L21 Ni$_{2}$HfAl, (110)-oriented surface by r²SCAN -> fluorine adsorption energy calculated with the r²SCAN functional -2.167 eV
La2Rh3Sn5 (Ibam) by r2SCAN+rVV10 -> E$_{f}$ -0.8 eV per atom
tetragonal MgBeSn$_{2}$P$_{4}$ (#82) by HSE -> calculated minimum direct band gap 1.96 eV, ρ 3.69 g/cm³, energy above the convex hull of competing phases 36 meV/atom
triclinic Mg$_{7}$MoO$_{4}$(O$_{2}$)$_{6}$ (#1) by r²SCAN -> ρ 3.67 g/cm³, energy above the convex hull of competing phases 325 meV/atom, cohesive energy E$_{c}$ 4.42 eV per atom
cubic VCo (#221), no spin by r²SCAN -> E$_{f}$ 0.2 eV per atom
Cu7InP16 (P1) by r²SCAN -> ρ 4.20 g/cm³, energy above the convex hull of competing phases 92 meV/atom, cohesive energy E$_{c}$ 3.59 eV per atom, N(E$_{F}$) 0.09 per eV per atom
monoclinic Pa$_{3}$Pd$_{7}$P$_{4}$ (#12) by r²SCAN -> maximum on-site magnetic moment 0.33 μ_B, volume magnetization μ$_{0M}$ 0.04 T, magnitude of the spin polarisation P at the Fermi energy 19 %, E(lowest non-FM order) − E(FM) 4 meV per magnetic atom
Bi12SnO20 (I23), start: r²SCAN by GW (G0W0 from r2SCAN) -> calculated band gap 3.7 eV [experimental value: band gap = 2.86 eV (powder, 295 K, diffuse reflectance)]
hexagonal Ti$_{2}$Sn (#189) by r²SCAN (remark: the magnetic order is undecided) -> magnetic moment 0.0 Bohr magnetons per atom
monoclinic Ge$_{4}$SiSe$_{6}$ (#9), Tl-on-Ge substitution by r2SCAN+rVV10, against HSE06's band edges -> donor depth below E$_{c}$ 1.56 eV, acceptor energy level E$_{A}$ measured from the top of the valence band 0.13 eV, trap depth of the deepest defect level, relative to the nearest band edge 0.13 eV
MgZn2-type ZrTc$_{2}$ by r²SCAN -> magnetic moment 0.0 Bohr magnetons per atom
monoclinic MgBe$_{2}$Se$_{3}$ (#9), (010)-oriented surface by the study of adsorption in HSE06+D4 (starting from r2SCAN+rVV10's structures) -> HSE06+D4 adsorption energy of oxygen 1.20 eV, HSE06+D4 adsorption energy of sulfur 0.33 eV, oxygen adsorption energy minus sulfur adsorption energy using HSE06 with the D4 dispersion correction 0.872 eV
spinel CdSc$_{2}$Se$_{4}$ by derived from HSE06, and from the study of doping limits (r2SCAN+rVV10, against HSE06's band edges) -> width of the Fermi-level window between the doping limits 2.08 eV
double perovskite Sr$_{2}$MnMoO$_{6}$ (#14) by r2SCAN+U -> maximum on-site magnetic moment 4.16 μ_B, volume magnetization μ$_{0M}$ 0.00 T, E(lowest non-FM order) − E(FM) -14 meV per magnetic atom [experimental value: ordered moment = 4.17 μB (for Mn, 1.8 K, neutron powder diffraction)]
monoclinic AgIn$_{2}$SbTe$_{2}$ (#8) by r2SCAN+rVV10 -> calculated band gap 0.3 eV
cubic BaSrInNbO$_{6}$ (#216), (100)-oriented surface by r2SCAN+rVV10 -> CBM depth below vacuum (semi-local functional) 1.18 eV, VBM depth below vacuum (semi-local functional) 5.30 eV